Task: estimate the DFT-LDA result for NiO₂Sb (No. 20) (spins ferromagnetic).
Answer: mean density of states in a window of roughly ±0.4 eV centred on EF 0.328 states/eV per atom, spin polarization ratio near the Fermi energy -80.30 % and largest atomic spin magnetic moment 0.864 μB

Task: estimate the DFT (r2SCAN) result for GaInS₃ (No. 169) (-3% uniaxial strain along [0001]).
Answer: theoretical Eg^dir 2.702 eV
Experimentally, unstrained GaInS3 (P61) has a band gap of 2.73 eV (imaging spectroscopic ellipsometry).

Task: estimate the hybrid DFT (HSE06) result for LaNaO₆Zr₂ (No. 31).
Answer: theoretical band gap 5.39 eV

Task: estimate the DFT (PBEsol) result for CoNb₅Ta₄ (No. 123).
Answer: atomic volume 16.8 Å3/atom